* NaAlSi2O6 jadeite: DFT (r2SCAN) V/N 10 Å³ per atom; vs experimental value: volume = 10.02 Å³/atom (83 K, diffraction)
* La2GaN3 (lanthanum gallium nitride) [C2/c]: hybrid DFT (HSE06) calculated band gap E_g 2.6 eV
* Y-Ir-Zn compound Y2IrZn [P2_1/m]: DFT (r2SCAN) minimum over directions of the r2SCAN phonon-limited resistivity ρ at 300 K 33.92 μΩ-cm
* Zr-Mn-Zn compound Zr6MnZn5 [P4/mmm]: DFT (r2SCAN) bulk modulus 105 GPa